| crystal | space group | case | method | remark | result | expt. |
|---|---|---|---|---|---|---|
| lithium vanadium fluoride (LiV2F7) | C2/c, monoclinic | - | r2SCAN | - | magnetic moment 0.40 μB/atom | - |
| Ge1 Nb1 Si1 Ti1 | Pmmm, orthorhombic | - | WC | - | density of electronic states g(E) within roughly 0.2 eV on either side of the Fermi level 0.557 states/eV per atom | - |
| AsSb3 | Cm | -1% biaxial strain in the (100) plane | rVV10 | - | V/N 30.7 Å3/atom | - |
| Pt3Cu intermetallic | Pmmm, orthorhombic | at 10 GPa | PW91 | - | V/N 14.2 Å3/atom | - |
| Ge2 Se3 Sn4 Te3 | P2/m, monoclinic | at 4 GPa | PBEsol | - | V/N 25.4 Å3/atom | - |
| Cd2BiCl | R3m | - | RPBE | - | V/N 39.8 Å3/atom | - |
| Hf2Zr2C3N | R-3m | -1.2% biaxial strain in the (0001) plane | PBEsol | - | lattice constant a 3.225 Å; c lattice constant 32.11 Å; ρ_calc 10.15 g cm⁻³; average nearest-neighbor distance ⟨dNN⟩ 2.278 Å; shortest C–neighbor distance in the first coordination shell 2.268 Å; longest C–neighbour distance in the first coordination sphere 2.312 Å | - |
| Ge2 O6 Sn1 Zr1 | P4/mmm, tetragonal | - | PBE | without LO-TO splitting | highest phonon wavenumber at q = 0 (without LO–TO splitting) 819 1/cm | - |
| Ag2 As1 Bi1 S4 | C2/m, monoclinic | - | PBEsol | - | V/N 19.7 Å3/atom | - |
| C15 MgZn2 | Fd-3m, cubic | - | revPBE | - | density of electronic states g(E) within roughly 0.2 eV on either side of the Fermi level 0.233 states/eV per atom | - |
| Ba3ZrTi2O9 | Amm2 | +2% biaxial strain in the (001) plane | HSE06+D3(BJ)-ATM | - | theoretical electronic band gap 3.55 eV | - |
| tantalum vanadium sulfide (Ta3VS10) | P-4, tetragonal | - | PET-MAD-S 1.6 (machine-learned potential) | - | arithmetic mean of the Voigt and Reuss shear moduli 21.83 GPa; polycrystalline Young's modulus (Hill) 53.14 GPa; elastic constant C11 83.94 GPa; elastic constant C12 20.52 GPa; elastic constant C13 19.70 GPa; elastic constant C33 29.70 GPa | - |
| LiIn intermetallic | Pm-3m, cubic | - | PBEsol+SOC | - | V/N 18.6 Å3/atom | LiIn (Fd-3m): volume = 19.53 Å³/atom (diffraction) |
| magnesium cobalt oxide (MgCoO2) | Cm, monoclinic | +0.5% isotropic strain within the (100) plane | MACE-MPA-0 (machine-learned potential) | - | strain-induced change in total energy 0.360 meV atom⁻¹; average in-plane stress (σxx + σyy)/2 (tensile > 0) 0.939 GPa | - |
| Sc3InAl4N8 | R-3m | - | PET-MAD-S 1.6+D3(BJ) (machine-learned potential) | - | V/N 9.8 Å3/atom | - |
| hafnium zirconium oxide (Hf3ZrO8) | P-4m2, tetragonal | -1.5% isotropic strain within the (100) plane | PET-MAD-S 1.6 (machine-learned potential) | - | strain-induced change in total energy 4.873 meV atom⁻¹; average in-plane stress (σxx + σyy)/2 (tensile > 0) -4.912 GPa | - |